DFT results

At the PET-MAD-S 1.6 (machine-learned potential) level, InPt6P (space group P4/mmm, #123) shows a formation energy per atom of -0.2 eV/atom.

According to RPBE, Cu5Y (space group P6/mmm, #191) (in the YZn5 lattice) has an electronic density of states near the Fermi level (within about 0.2 eV) of 0.583 states/eV per atom.

At the MACE-MPA-0+D3(BJ) (machine-learned potential) level, monoclinic SnK2Cl6 shows a structural energy difference relative to the Fm-3m form of -4.60 meV atom⁻¹.

According to DFT (PBE), Mo2WVSi8 (space group I-4m2, #119) has a formation energy per atom of -0.4 eV/atom.

According to MACE-MPA-0 (machine-learned potential), NbTa2N3 (space group P-6m2, #187) has a shear modulus (VRH average) of 171.4 GPa, a modulus of elasticity (Hill average) of 450.3 GPa, an elastic stiffness constant C11 of 675.3 GPa, an elastic stiffness constant C12 of 282.0 GPa, an elastic stiffness constant C13 of 233.9 GPa and an elastic stiffness constant C33 of 777.7 GPa.

According to PBE+rVV10L, HfSnS4 (space group P-3m1) (remark: doubtful: it includes the strain energy of another functional's geometry) has a formation energy per atom of -1.1 eV/atom.

At the EAM (force field) level, B11 TiAg (space group P4/nmm) (+1.6% biaxial strain in the (110) plane) shows a mean atomic volume of 18 Å³/atom. Experiment gives unstrained TiAg (P4/mmm) a volume of 17.17 Å³/atom (diffraction).

At the hybrid DFT (HSE06) level, Cu2NiSe3 (space group P-6m2) (at 6 GPa) (remark: doubtful: the run may have ended in a false, metastable or unconverged electronic or spin state) shows a net spin moment of 0.2 μB/atom.